Computed values

In3GaAs2Bi2 [R3m] by LDA → bulk modulus 49 GPa
WGe2 [P6222] by PBEsol → bulk modulus 190 GPa
ThPt2 [Fd-3m] by MACE-MPA-0 (machine-learned potential) → bulk modulus 173 GPa
2H-zinc sulfide, initial structure: wurtzite by PBEsol → bulk modulus 98 GPa; vs experiment: bulk modulus 76 GPa (single crystal)
BaHgO2 [R-3m] by PBE+D3(BJ) → bulk modulus 48 GPa
Ga4AlN5 [C2/m] by MACE-MPA-0 (machine-learned potential) → bulk modulus 213 GPa
Ga3PAs2 [I-4m2] by MACE-MPA-0 (machine-learned potential) → bulk modulus 71 GPa
CsCaClI2 [P4/mmm] by MACE-MPA-0 (machine-learned potential) → bulk modulus 17 GPa